DFT results

1. BaTm2ZnO5 [Pnma, #62]: revPBE+D3 electronic permittivity 4.48
2. Li3BO3 [P21/c]: r²SCANh static dielectric constant 6.5 [experiment: static permittivity 5 (ceramic, microwave frequency)]
3. NaCl-type LiBr, using the r²SCAN-relaxed structure: r²SCAN with independent particles and G0W0's gap, at 589 nm refractive index 1.75, birefringence 0.000 [experiment: refractive index 1.784 (at 589.3 nm)]
4. spinel FeV2O4: B3LYP spin moment of Fe 3.36 μB, spin moment of V 1.58 μB [experiment: ordered moment 0.85 μB (spinel, for V)]
5. ZrSeS [P3m1, #156]: vdW-DF2 volume 26.7 Å³/atom
6. LiCu3TiS4 [P-43m, #215]: optB88-vdW volume 18.5 Å³/atom
7. gamma-LiAlO2: r²SCAN+D4 formation energy -2.98 eV/atom [experiment: formation enthalpy -1190 kJ/mol (298 K, Kubaschewski's thermochemical tables)]
8. CsNbB2O6 [Pmn21]: r²SCAN+rVV10 formation energy -2.75 eV/atom
9. Li2ZnGe [F-43m, #216], using the r²SCAN-relaxed structure: DD-RSH-CAM with spin-orbit coupling theoretical band gap 0.13 eV
10. wurtzite AgI: r²SCAN+D3 bulk modulus 31 GPa [experiment: bulk modulus 23.84 GPa (wurtzite, 298 K, adiabatic, Hill average of measured single-crystal constants, ultrasonic pulse)]
11. AlB2-type YB2: r²SCANh formation energy -0.63 eV/atom
12. C15 TmPt2: revPBE (remark: 4f moments left out) magnetic moment 0.00 μB/atom